First-principles data

Calculations on Ba2SnPbO6 (P4/mmm, no. 123) with r2SCAN yield a ρ_calc of 7.713 g/cm3, an avg. NN distance rNN of 2.255 Å, a unit cell dimension a of 4.214 Å, a unit cell dimension c of 8.444 Å and an avg. NN distance at the Pb site (4 neighbors) of 2.107 Å.
Calculations on ordered GaP0.5As0.5 (Cm, no. 8) with GW (G0W0@PBE) yield a theoretical band gap of 1.63 eV. In the lab, GaP0.5As0.5 (alloy, F-43m) shows a band gap of 2.0 eV (300 K).
Calculations on MgCdW2O8 (P2, no. 3) with CHGNet 0.3.0 (machine-learned potential) yield a cell volume per atom of 12.4 Å³ per atom.
With GW (G0W0@PBE), we obtain for ScTaO4 (P-4m2, no. 115) (lattice fixed to that of YTaO4) a theoretical band gap of 3.93 eV.
With SevenNet-0 (machine-learned potential), we obtain for Ni3Ir (Pmm2, no. 25) a cell volume per atom of 11.9 Å³ per atom.
With LDA, we obtain for Nb4N3 (I4/mmm, no. 139) (lattice fixed to that of Mo4N3) an avg. NN distance rNN of 2.096 Å and a mean first-shell distance at the Nb site of 2.103 Å.
Calculations on VSi (Cmmm, no. 65) with PBE yield an electronic DOS in a window of about ±0.2 eV centered on the Fermi energy of 0.715 states/eV per atom and an average band velocity magnitude at EF of 4.474 10⁵ m/s.
With PBEsol, we obtain for Mn2CoPd (P4/mmm, no. 123) (+2% uniaxial deformation along [001]) a net magnetization of 2.25 μB/atom.
Calculations on TiTa4VC4 (C2/m, no. 12) ((001) in-plane biaxial strain of +2%) with r2SCAN yield an electronic DOS in a window of about ±0.2 eV centered on the Fermi energy of 0.276 states/eV per atom.
With RPBE, we obtain for wurtzite ZnS (P63mc) a theoretical band gap of 2.12 eV. Experimentally, it has a band gap of 3.91 eV (2H, 2 K, gap at Gamma).
Calculations on wurtzite BN (+1.5% uniaxial deformation along [0001]) with PBEsol yield a direction-averaged hole mass mh (harmonic mean) of 0.686 m₀.
With PBEsol, we obtain for Si4C3Ge (Cm, no. 8) a theoretical band gap of 0.00 eV.
Calculations on In3Ga4AlSe8 (P3m1) (+1% uniaxial strain along [1-100]) with MACE-MPA-0+D3(BJ) (machine-learned potential) yield a strain-induced change in total energy of 0.559 meV/atom and a σ (uniaxial, tension positive) of 0.672 GPa.
With PBE, we obtain for Ta2Se8I (I422, no. 97) a unit cell dimension a of 9.788 Å, a unit cell dimension c of 12.98 Å, a ρ_calc of 5.983 g/cm3 and an avg. NN distance rNN of 2.546 Å. In the lab, Ta2Se8I (I422) shows a = 9.555, c = 12.797 Å (powder X-ray diffraction).
Calculations on HfZr2N3 (P-3m1, no. 164) with PW91 yield an electronic DOS in a window of about ±0.2 eV centered on the Fermi energy of 0.303 states/eV per atom.
With PBEsol, we obtain for TiO2(B) (C2/m) (-3% biaxial strain in the (001) plane) a d_max from Ti to its first coordination shell of 2.149 Å and a strain component in the direction normal to (001) of 2.969 %.